Computed values

Within PBEsol, FeNi<sub>3</sub> (space group R-3m, rhombohedral) (-2% biaxial strain in the (0001) plane) is found to have a density of states within about 0.2 eV of the Fermi energy of 1.219 states/eV per atom, an average v<sub>F</sub> of 2.757 10⁵ m/s, a spin polarisation near the Fermi level of -57.93 %, a maximum atom-resolved spin moment of 2.236 μB, a ΔE vs. the undeformed cell of 12.86 meV atom⁻¹ and a half-trace of the in-plane stress tensor (compression negative) of -9.627 GPa. When unstrained FeNi3 (Pm-3m) is measured, the ordered moment is 3 μB (for Fe, ordered alloy, approximate value, neutron scattering).
Within PET-OMat-S (machine-learned potential), PdLiPt<sub>3</sub> (space group P2/m, monoclinic) is found to have a mean atomic volume of 14.9 Å³/atom.
Within HSE06, a 2D slab of BiGa<sub>2</sub>Sb<sub>3</sub>Te<sub>9</sub> (remark: doubtful: the step to a band edge, which was taken from another method's bands, may not hold here) is found to have a theoretical bandgap of 0.62 eV.
Within PBE, ZrPbO<sub>3</sub> (space group I4/m, tetragonal) is found to have a hole effective mass (harmonic mean over directions) of 1.163 m_e.
Within r2SCAN, InBSb2 (space group R3m) (at 1.5 GPa) is found to have a lattice parameter a of 4.099 Å, a c of 21.11 Å, a crystal density of 5.986 g/cm3, a mean distance to the closest neighbouring atom of 2.425 Å, a shortest bond length from In to its first coordination sphere of 2.706 Å and a maximum distance from In to its first-shell neighbors of 2.787 Å.
Ge<sub>2</sub>BiSbTeSe<sub>4</sub> (space group Cm, monoclinic) (-1.2% biaxial strain in the (100) plane) was studied in PBEsol, where its half-trace of the in-plane stress tensor (compression negative) equals -1.461 GPa.
Within LDA, AgSb<sub>2</sub>Au (space group Cmmm, orthorhombic) is found to have a lattice parameter a of 3.072 Å, a unit-cell edge length b of 5.648 Å, a c of 9.924 Å, a crystal density of 10.58 g/cm3 and a mean distance to the closest neighbouring atom of 2.909 Å.
Within r2SCAN, NbLaSr<sub>2</sub>O<sub>6</sub> (space group P4/mmm, tetragonal) is found to have a mean atomic volume of 16.1 Å³/atom.
Within PBE, Sn<sub>3</sub>Ge<sub>5</sub>C<sub>2</sub> (space group Imm2, orthorhombic) is found to have a mean atomic volume of 21.9 Å³/atom.
Within r2SCAN, Sn<sub>3</sub>CoCsO<sub>8</sub> (space group Cm, monoclinic) is found to have a magnetic moment of 0.31 μB per atom.
Ru (space group Fm-3m) was studied in LDA, where its crystal density equals 12.84 g/cm3, its mean distance to the closest neighbouring atom equals 2.644 Å, its lattice parameter a equals 3.740 Å and its ⟨d⟩ from the Ru site to its 12 NNs equals 2.644 Å. As measured, Ru (hexagonal, P63/mmc) has a density of 12.45 g/cm³.
Within PBEsol, stannite-type SnCdCu<sub>2</sub>Se<sub>4</sub> is found to have a lattice parameter a of 5.805 Å, a c of 11.39 Å, a crystal density of 5.831 g/cm3 and a mean distance to the closest neighbouring atom of 2.448 Å. In experiments on SnCdCu2Se4 (I-42m), a = 5.819 Å (tetragonal) and the density is 5.76 g/cm³ (tetragonal, experimental).
Within r2SCAN+rVV10, Ga2TeSe (space group P63mc) (+1.5% biaxial strain in the (0001) plane) is found to have a ΔE vs. the undeformed cell of 3.966 meV atom⁻¹ and a half-trace of the in-plane stress tensor (compression negative) of 1.495 GPa.
NbGaS<sub>4</sub> (space group P2/m, monoclinic) (-1% biaxial strain in the (100) plane) was studied in PET-OMAD-S+D3(BJ) (machine-learned potential), where its ΔE vs. the undeformed cell equals 1.719 meV atom⁻¹ and its half-trace of the in-plane stress tensor (compression negative) equals -1.547 GPa.
infinite-layer CuCaO<sub>2</sub> was studied in PW91, where its density of states within about 0.2 eV of the Fermi energy equals 0.183 states/eV per atom and its average v<sub>F</sub> equals 6.502 10⁵ m/s.
InH<sub>2</sub>F (space group P4/mmm, tetragonal) was studied in r2SCAN, where its mean atomic volume equals 15.1 Å³/atom.
Within r2SCAN, NaBiHf2O6 (space group P4/mmm) (at 10 GPa) is found to have a dilatation ΔV/V of -4.864 %.
TaNbO4 (space group P21/c) (+1.2% biaxial strain in the (100) plane) was studied in SevenNet-l3i5 (machine-learned potential), where its ΔE vs. the undeformed cell equals 3.405 meV atom⁻¹ and its half-trace of the in-plane stress tensor (compression negative) equals 3.764 GPa.
Within PBEsol, a 2D slab of NbO<sub>2</sub> (+1.6% uniaxial strain along a shortest lattice vector, other dimensions held) (remark: doubtful: the cells may differ in a second way, such as a distortion that only some of them made, so their differences needn't come from the stated change) is found to have a workfunction of 7.04 eV.
Within PBEsol, CdS (space group P6<sub>3</sub>mc, hexagonal) is found to have a mean atomic volume of 24.9 Å³/atom. Measurements on CdS (F-43m) find a volume of 24.81 Å³/atom (diffraction).
ZrO<sub>2</sub> (space group Pca2<sub>1</sub>, orthorhombic) (-0.5% biaxial strain in the (001) plane) was studied in PET-OMAD-S (machine-learned potential), where its ΔE vs. the undeformed cell equals 0.776 meV atom⁻¹ and its half-trace of the in-plane stress tensor (compression negative) equals -2.240 GPa.
Within PBE+U, EuCsCl<sub>3</sub> (space group Pnma, orthorhombic) is found to have a heat of formation of -2.67 eV per atom.
TiSrO<sub>3</sub> (space group Amm2, orthorhombic) was studied in PBEsol, where its heat of formation equals -3.28 eV per atom. Experiment gives TiSrO3 (Pm-3m) a formation enthalpy of -1671 kJ/mol, or -3.463 eV/atom (298 K, Kubaschewski's thermochemical tables).
Within PW91+SOC, B19 PtTi is found to have a density of states within about 0.2 eV of the Fermi energy of 1.065 states/eV per atom and an average v<sub>F</sub> of 3.135 10⁵ m/s.
Within GFN1-xTB (tight binding), rock-salt TiN (space group Fm-3m) (+2% biaxial strain in the (001) plane) is found to have a mean atomic volume of 9.4 Å³/atom. In the lab, unstrained TiN (Fm-3m) shows a volume of 9.49 Å³/atom (diffraction).
Within PBE+U, FeInO<sub>3</sub> (space group Cmcm, orthorhombic) is found to have a lattice parameter a of 3.386 Å, a unit-cell edge length b of 5.857 Å and a c of 12.35 Å.
Within LDA, a 2D slab of InSb<sub>3</sub>Se<sub>3</sub>Te<sub>3</sub> (on the lattice of BiSb3Se3Te3) (remark: doubtful) is found to have an E<sub>vac</sub> − E<sub>VBM</sub> of 5.49 eV.
NbTiSi4 (space group Amm2) was studied in PBEsol, where its theoretical bandgap equals 0.00 eV.
BN (space group P-6m2) (+2.25% shear strain between [1-100] and [0001]) was studied in LDA, where its ΔE vs. the undeformed cell equals 0.090 meV atom⁻¹ and its shear stress τ equals 0.140 GPa.
Within PBEsol, a 2D slab of MoWTe<sub>4</sub> (-1.2% biaxial strain in its plane) is found to have a mean distance to the closest neighbouring atom of 2.696 Å, a distance between the outermost atomic planes of 3.646 Å, a shortest bond length from W to its first coordination sphere of 2.699 Å and a maximum distance from W to its first-shell neighbors of 2.701 Å.
Within PBEsol, Sn<sub>2</sub>Cu<sub>3</sub>Ni<sub>3</sub> (space group Pmm2, orthorhombic) (-0.5% uniaxial strain along [001]) is found to have a maximum distance from Ni to its first-shell neighbors of 2.758 Å and a mean transverse strain ε<sub>trans</sub> of 0.186 %.
HgLa<sub>2</sub> (space group P6<sub>3</sub>/mmc, hexagonal) was studied in PET-OMAD-S (machine-learned potential) (remark: doubtful: it relaxed to a cell whose proportions differ from the given one's by over 8%), where its modulus of rigidity (Hill average) equals 4.78 GPa, its VRH Young's modulus equals 13.86 GPa, its elastic modulus C<sub>11</sub> equals 60.92 GPa, its elastic modulus C<sub>12</sub> equals 53.23 GPa, its elastic modulus C<sub>13</sub> equals 26.96 GPa and its elastic modulus C<sub>33</sub> equals 71.14 GPa.